{"compound": "La4AsSe7", "space_group": "#115", "system": "in the La4AsTe7 lattice", "method": "PBEsol", "near-Fermi-level density of states (DOS, window half-width ≈ 0.4 eV) [states/eV per atom]": 0.225}
{"compound": "NbWSe4", "space_group": "#8", "system": "in the NbWS4 lattice", "method": "LAK", "near-Fermi-level density of states (DOS, window half-width ≈ 0.2 eV) [states/eV per atom]": 0.405}
{"compound": "CdCu4S5", "space_group": "#82", "system": "in the MnCu4S5 lattice", "method": "r²SCAN", "near-Fermi-level density of states (DOS, window half-width ≈ 0.2 eV) [states/eV per atom]": 0.673}
{"compound": "FeCu12In3", "space_group": "#123", "system": "uniaxial strain ∥ [100]: +1.5%", "method": "r²SCAN", "near-Fermi-level density of states (DOS, window half-width ≈ 0.4 eV) [states/eV per atom]": 0.389, "spin polarisation of the electronic states near the Fermi level [%]": -28.92, "maximum spin magnetic moment on a single atom [μ_B]": 3.030, "ΔE vs. the undeformed cell [meV/atom]": 0.397, "longitudinal stress in uniaxial tension (+) or compression (−) [GPa]": 0.613}
{"compound": "TeAsBr", "space_group": "#12", "system": "in the TeAsI lattice", "method": "GW (G0W0 from PBE)", "theoretical VBM–CBM gap [eV]": 1.09}
{"compound": "ordered GeS0.25Se0.25Te0.5", "space_group": "#123", "method": "SevenNet-l3i5 (machine-learned potential)", "remark": "without LO-TO splitting", "highest optical phonon frequency at Γ [cm⁻¹]": 182}
{"compound": "LaFeSe3", "space_group": "#62", "method": "HSE06", "maximum spin magnetic moment on a single atom [μ_B]": 3.228}
{"compound": "Sn5C4O", "space_group": "#166", "method": "HSE12s", "atomic volume [Å3/atom]": 13.7}
{"compound": "SnSi3O8", "space_group": "C2", "method": "PBEsol", "a [Å]": 7.219, "unit-cell parameter b [Å]": 7.181, "unit-cell parameter c [Å]": 7.238, "density [g/cm^3]": 2.929, "⟨dNN⟩ [Å]": 1.651, "interaxial angle β in the conventional cell [°]": 90.40}
{"compound": "Mg2SnS4", "space_group": "#121", "system": "ε_biax = +1.2% in the (100) plane", "method": "HSE06", "atomic volume [Å3/atom]": 25.8}
{"compound": "In3PAs2", "space_group": "I-4m2", "method": "r2SCAN+D3(BJ)", "atomic volume [Å3/atom]": 27.0}
{"compound": "C4H3N3", "space_group": "#7", "method": "HSE06+BSE", "binding energy Eb of the lowest-energy direct exciton [eV]": 2.308, "lowest bright exciton energy [eV]": 3.778, "refractive index n at 589 nm with electron-hole interaction": 1.861}
{"compound": "MgCuZn2Se4", "space_group": "#121", "method": "AM05", "near-Fermi-level density of states (DOS, window half-width ≈ 0.2 eV) [states/eV per atom]": 0.643}
{"compound": "AuSi4As2", "space_group": "#12", "system": "in the AuSi4P2 lattice", "method": "PBEsol", "near-Fermi-level density of states (DOS, window half-width ≈ 0.2 eV) [states/eV per atom]": 0.255}
{"compound": "NaLuRhSb", "space_group": "#93", "method": "PET-MAD-S 1.6 (machine-learned potential)", "highest Gamma-point phonon wavenumber of the calculated cell [cm⁻¹]": 250.7, "total energy with respect to the F-43m-ordered phase [meV/atom]": 123.3}
{"compound": "LaAgSbF", "space_group": "#129", "method": "HSE06", "atomic volume [Å3/atom]": 21.4}
{"compound": "Cu2ZnGaTe4", "space_group": "Ama2", "method": "r2SCAN+SOC", "remark": "doubtful: it includes the strain energy of another functional's geometry", "total energy with respect to the I-42m-ordered phase [meV/atom]": 7.228}
{"compound": "PbMg5Se6", "space_group": "C2/m", "method": "HSE06", "theoretical VBM–CBM gap [eV]": 2.26}
{"compound": "SnZnSe2", "system": "sheet, biaxial in-plane strain ε = +2.4%", "method": "r²SCAN", "theoretical minimum direct energy gap [eV]": 1.701}
{"compound": "TiTa2Ge6", "space_group": "#21", "system": "uniaxial strain ∥ [001]: +1.6%", "method": "BEEF-vdW", "atomic volume [Å3/atom]": 16.5}
{"compound": "monoclinic cadmium metasilicate", "method": "HSEsol", "theoretical VBM–CBM gap [eV]": 4.30, "measured": "band gap 5.1 eV (powder, 10 K, synchrotron UV-VUV luminescence excitation edge)"}
{"compound": "ordered Mg0.125Cd0.5Zn0.375S", "space_group": "#156", "system": "uniaxial strain ∥ [0001]: +1.6%", "method": "HSE06", "theoretical minimum direct energy gap [eV]": 2.298}
{"compound": "Ba4SbTe2F", "space_group": "#139", "method": "HSE06", "theoretical minimum direct energy gap [eV]": 1.151}
{"compound": "HfPd2", "space_group": "I4/mmm", "method": "r²SCAN", "near-Fermi-level density of states (DOS, window half-width ≈ 0.2 eV) [states/eV per atom]": 0.562, "mean Fermi velocity ⟨vF⟩ [10⁵ m/s]": 4.544, "Hill-averaged shear modulus GH [GPa]": 48.44, "E_Hill [GPa]": 133.0, "elastic constant C11 [GPa]": 207.3, "elastic constant C12 [GPa]": 184.1}